Formula & Space group & Case & observed & Theory & Result \\
\hline
MgZrH3 (magnesium zirconium hydride) & Cmcm & - & - & PBEsol & lattice constant a 3.217 Å; lattice constant b 12.15 Å; lattice constant c 5.255 Å; density 3.832 g/cm³; mean distance to the nearest neighbour 1.968 Å \\
Zr-Mo-Mn-Ru compound ZrMoMn2Ru4 & R-3m & -1.5% isotropic strain within the (0001) plane & - & PBEsol & lattice constant a 4.267 Å; lattice constant c 21.57 Å; density 10.27 g/cm³; mean distance to the nearest neighbour 2.608 Å; shortest distance from Mn to its first shell of neighbours 2.601 Å; longest distance from Mn to its first shell of neighbours 3.060 Å \\
IrPt3Si4 & Pm & -2% uniaxial strain along [001] & - & PBEsol & lattice constant a 5.485 Å; lattice constant b 3.629 Å; lattice constant c 5.830 Å; density 12.73 g/cm³; mean distance to the nearest neighbour 2.404 Å; shortest distance from Ir to its first shell of neighbours 2.391 Å \\
InGaN2 & Pmn21 & - & - & PBE & lattice constant a 3.387 Å; lattice constant b 5.945 Å; lattice constant c 5.479 Å; density 6.398 g/cm³; mean distance to the nearest neighbour 2.013 Å; shortest distance from Ga to its first shell of neighbours 1.949 Å \\
defect chalcopyrite Ga2ZnSe4 & - & - & a = 5.496, c = 10.99 Å (thiogallate), density 5.21 g/cm³ (defect chalcopyrite, structure assignment uncertain) & PBE & lattice constant a 5.630 Å; lattice constant c 11.07 Å; density 4.929 g/cm³; mean distance to the nearest neighbour 2.462 Å; shortest distance from Zn to its first shell of neighbours 2.497 Å; longest distance from Zn to its first shell of neighbours 2.497 Å \\
Ba2Ca3Fe3Al6 & R3m & - & - & PBE & lattice constant a 5.642 Å; lattice constant c 35.37 Å \\
SnGe2N4 & Pm & - & - & PBE & lattice constant a 8.269 Å; lattice constant b 3.225 Å; lattice constant c 8.330 Å; density 5.426 g/cm³; mean distance to the nearest neighbour 1.894 Å; β of the conventional cell 118.2 ° \\
Rb4NiO3 (rubidium nickel oxide) & P-1 & - & - & PBE+U & lattice constant a 6.913 Å; lattice constant b 6.924 Å; lattice constant c 9.496 Å \\
TiPdSi2 (titanium palladium silicide) & P21/m & at 6 GPa & - & PBEsol & lattice constant a 4.825 Å; lattice constant b 3.500 Å; lattice constant c 6.708 Å; density 6.178 g/cm³; mean distance to the nearest neighbour 2.395 Å \\
Sr2GdTaO6 & P21/c & - & - & PBE+U & lattice constant a 5.875 Å; lattice constant b 5.988 Å; lattice constant c 10.20 Å; β of the conventional cell 124.9 ° \\
Rh-Co compound RhCo & R-3m & +3.6% isotropic strain within the (11-20) plane & - & PBE & lattice constant a 2.708 Å; lattice constant c 13.19 Å; density 9.899 g/cm³; mean distance to the nearest neighbour 2.598 Å; shortest distance from Rh to its first shell of neighbours 2.598 Å; longest distance from Rh to its first shell of neighbours 2.710 Å \\
ordered W0.5Mo0.5N & P-3m1 & +2% isotropic strain within the (11-20) plane & - & PBEsol & lattice constant a 2.862 Å; lattice constant c 5.802 Å; density 12.64 g/cm³; mean distance to the nearest neighbour 2.184 Å; shortest distance from W to its first shell of neighbours 2.182 Å; longest distance from W to its first shell of neighbours 2.188 Å \\
TaNb3V2N6 (tantalum niobium vanadium nitride) & P3m1 & +1.5% isotropic strain within the (0001) plane & - & r2SCAN & lattice constant a 2.935 Å; lattice constant c 16.72 Å; density 8.595 g/cm³; mean distance to the nearest neighbour 2.184 Å; shortest distance from Ta to its first shell of neighbours 2.217 Å; longest distance from Ta to its first shell of neighbours 2.220 Å \\
PbSnPBi & R3m & - & - & PBE & lattice constant a 4.885 Å; lattice constant c 20.26 Å; density 6.731 g/cm³; mean distance to the nearest neighbour 2.809 Å; shortest distance from Sn to its first shell of neighbours 2.824 Å; longest distance from Sn to its first shell of neighbours 3.046 Å \\
NbTaAsP & Imm2 & -1.6% isotropic strain within the (100) plane & - & PBEsol & lattice constant a 3.392 Å; lattice constant b 3.350 Å; lattice constant c 11.26 Å; density 9.857 g/cm³; mean distance to the nearest neighbour 2.529 Å; shortest distance from Nb to its first shell of neighbours 2.503 Å \\
LiCaInF6 (lithium calcium indium fluoride) & P-31c & - & - & PBE & lattice constant a 5.366 Å; lattice constant c 9.995 Å; density 3.675 g/cm³; mean distance to the nearest neighbour 2.107 Å \\
Ni-Mn compound NiMn & P4/mmm & - & a = 2.61, c = 3.49 Å (diffraction) & PBEsol & lattice constant a 2.478 Å; lattice constant c 3.572 Å; density 8.600 g/cm³; mean distance to the nearest neighbour 2.478 Å; shortest distance from Ni to its first shell of neighbours 2.478 Å; longest distance from Ni to its first shell of neighbours 2.502 Å \\
Nb4CN3 & P-3m1 & +1% uniaxial strain along [0001] & - & PBEsol & lattice constant a 3.051 Å; lattice constant c 10.75 Å; density 8.161 g/cm³; mean distance to the nearest neighbour 2.184 Å; shortest distance from N to its first shell of neighbours 2.190 Å; longest distance from N to its first shell of neighbours 2.296 Å \\
ScCdInO4 (scandium cadmium indium oxide) & R3m & - & - & PBEsol & lattice constant a 3.455 Å; lattice constant c 27.85 Å; density 5.816 g/cm³; mean distance to the nearest neighbour 2.109 Å; shortest distance from In to its first shell of neighbours 2.227 Å; longest distance from In to its first shell of neighbours 2.246 Å \\
anti-CdCl2-type Cs2O & R-3m & - & a = 4.256, c = 18.99 Å (X-ray powder diffraction), density 4.65 g/cm³ (hexagonal, 298 K) & PBEsol & lattice constant a 4.125 Å; lattice constant c 20.65 Å; density 4.613 g/cm³; mean distance to the nearest neighbour 2.821 Å; shortest distance from O to its first shell of neighbours 2.821 Å; longest distance from O to its first shell of neighbours 2.821 Å \\
GaAlO3 (gallium aluminum oxide) & Cm & -0.75% isotropic strain within the (100) plane & - & PBEsol & lattice constant a 12.16 Å; lattice constant b 2.961 Å; lattice constant c 5.680 Å; density 4.834 g/cm³; mean distance to the nearest neighbour 1.823 Å; shortest distance from O to its first shell of neighbours 1.772 Å \\
Fe3Al2B (iron aluminum boride) & P4332 & - & - & PBE & lattice constant a 6.438 Å \\
Pt3SnSSe7 & P3m1 & - & - & PBE+D3(BJ) & lattice constant a 3.771 Å; lattice constant c 20.35 Å; density 8.541 g/cm³; mean distance to the nearest neighbour 2.556 Å; shortest distance from Se to its first shell of neighbours 2.521 Å; longest distance from Se to its first shell of neighbours 2.711 Å \\
WReS2Se2 & P-6m2 & +0.8% biaxial strain in the (11-20) plane & - & PBE+D3(BJ) & lattice constant a 3.168 Å; lattice constant c 12.74 Å; density 8.926 g/cm³; mean distance to the nearest neighbour 2.473 Å; shortest distance from W to its first shell of neighbours 2.410 Å; longest distance from W to its first shell of neighbours 2.416 Å \\
BiSbTe3 & R3m & +1.5% uniaxial strain along [1-100] & - & PBE+D3(BJ) & lattice constant a 4.367 Å; lattice constant c 29.78 Å; density 7.295 g/cm³; mean distance to the nearest neighbour 3.060 Å; shortest distance from Te to its first shell of neighbours 3.009 Å; longest distance from Te to its first shell of neighbours 3.235 Å \\
Sn2GeSi & R3m & -1% uniaxial strain along [0001] & - & LDA & lattice constant a 4.229 Å; lattice constant c 20.94 Å; density 5.195 g/cm³; mean distance to the nearest neighbour 2.554 Å; shortest distance from Ge to its first shell of neighbours 2.525 Å; longest distance from Ge to its first shell of neighbours 2.610 Å \\
Fe6GaBi & P-6m2 & spins ferromagnetic & - & PBE & lattice constant a 5.444 Å; lattice constant c 4.290 Å; density 9.255 g/cm³; mean distance to the nearest neighbour 2.544 Å \\
MgInAlO4 (magnesium indium aluminum oxide) & R3m & - & - & PBEsol & lattice constant a 3.281 Å; lattice constant c 25.16 Å; density 4.887 g/cm³; mean distance to the nearest neighbour 1.944 Å; shortest distance from O to its first shell of neighbours 1.861 Å; longest distance from O to its first shell of neighbours 2.174 Å \\
ordered Hf0.25Ti0.75O2 & Cmmm & +3% isotropic strain within the (100) plane & - & r2SCAN & lattice constant a 6.479 Å; lattice constant b 6.800 Å; lattice constant c 6.242 Å; density 5.435 g/cm³; mean distance to the nearest neighbour 1.991 Å; shortest distance from Ti to its first shell of neighbours 1.957 Å \\
GaAl2In2Y3N8 & Cm & uniaxially strained by -1.2% along [100] & - & PBEsol & lattice constant a 20.84 Å; lattice constant b 3.226 Å; lattice constant c 5.654 Å; density 6.431 g/cm³; mean distance to the nearest neighbour 2.176 Å; shortest distance from Al to its first shell of neighbours 2.060 Å \\
PbBr2 (lead bromide) & Cmce & +3% isotropic strain within the (001) plane & unstrained PbBr2 (Pnma): density 6.66 g/cm³ (298 K) & r²SCAN+rVV10 & lattice constant a 4.592 Å; lattice constant b 7.751 Å; lattice constant c 12.43 Å; density 5.508 g/cm³; mean distance to the nearest neighbour 3.055 Å; shortest distance from Br to its first shell of neighbours 3.055 Å \\
Zn6Cd2SeS5Te2 & Cmm2 & +1% isotropic strain within the (001) plane & - & PBE & lattice constant a 8.247 Å; lattice constant b 8.273 Å; lattice constant c 11.45 Å; density 4.724 g/cm³; mean distance to the nearest neighbour 2.462 Å; shortest distance from Cd to its first shell of neighbours 2.571 Å \\